{"formula": "Al3 Ga2 Sn1 Sr5", "sg": "P-6m2, No. 187", "case": "Pb(Ga), 1 in every 6 substituted", "xc": "HSE06", "density of states N(E) averaged over approximately EF ± 0.4 eV [states/eV per atom]": 0.273}
{"formula": "Mo6 Ta1", "sg": "R-3, No. 148", "xc": "r2SCAN", "density of states N(E) averaged over approximately EF ± 0.4 eV [states/eV per atom]": 0.514}
{"formula": "Ga2 In1 La1 Pt1", "sg": "P4/nmm, No. 129", "case": "neutral Va(La), 30-atom host supercell, chemical potentials taken from the elemental phases", "xc": "HSE06", "remark": "doubtful: it includes the strain energy of another functional's geometry", "defect formation energy [eV]": 4.44}
{"formula": "Pd6 Pt1 Sc1", "sg": "P4/mmm, No. 123", "xc": "r2SCAN", "a [Å]": 5.534, "c-axis lattice parameter [Å]": 4.029}
{"formula": "Ni5Al", "sg": "P-62m", "case": "(10-10) surface, 7.4 Å film", "xc": "EAM (force field)", "surface formation energy [J m⁻²]": 2.13}
{"formula": "Ni3 Pt1 Rh1", "sg": "Cm, No. 8", "xc": "r2SCAN", "mean Ni–neighbor distance (12 nearest neighbors) [Å]": 2.593, "mean Pt–neighbor distance (12 nearest neighbors) [Å]": 2.607}
{"formula": "CsRb2IrO4", "sg": "I-4m2", "xc": "LDA", "maximum site-projected spin moment [μB]": 0.924}
{"formula": "monoclinic Ga2S3", "sg": "Cc", "xc": "HSE06", "a [Å]": 11.35, "lattice parameter b [Å]": 6.498, "c-axis lattice parameter [Å]": 7.075, "lab value": "a = 11.127, b = 6.412, c = 7.038 Å (monoclinic alpha'-Ga2S3, 300 K, powder XRD, on the paper's own axes)"}
{"formula": "Mn1 Os1 Ta2", "sg": "P4/mmm, No. 123", "xc": "PBEsol+DMFT", "largest paramagnetic-state d-shell local moment at long times [μB]": 0.495, "largest instantaneous d-shell moment m_inst [μB]": 1.825, "effective mass enhancement": 1.367}
{"formula": "β-MoB2", "case": "Mg(Mo), 1 in every 8 substituted", "xc": "HSE06", "remark": "doubtful: it includes the strain energy of another functional's geometry", "substitution energy E_sub [eV]": 1.73}
{"formula": "Cd1 Cl6 V2", "sg": "C2/m, No. 12", "case": "2D sheet, 1L", "xc": "HISS", "remark": "not the ground state", "calculated E_gap [eV]": 4.68}
{"formula": "CaPtN", "sg": "P42/mmc", "case": "neutral Ca vacancy, 24-atom cell", "xc": "PBEsol", "remark": "doubtful", "density of states N(E) averaged over approximately EF ± 0.4 eV [states/eV per atom]": 0.321}
{"formula": "Si4 Sn1", "sg": "Imm2, No. 44", "xc": "HSE06", "calculated E_gap [eV]": 0.80}
{"formula": "Ni2CuAl2", "sg": "P3m1", "case": "(11-20) surface, 5.9 Å film", "xc": "r2SCAN", "surface formation energy [J m⁻²]": 1.73}
{"formula": "SrAu10Zn2", "sg": "P-1", "case": "neutral Au vacancy (14-fold site), 26-atom cell", "xc": "HSE12s", "density of states N(E) averaged over approximately EF ± 0.4 eV [states/eV per atom]": 0.246}
{"formula": "Al1 Mo1 Ni1 W5", "sg": "Pmm2, No. 25", "xc": "HSE03+SOC", "mean atomic volume [A^3/atom]": 14.9}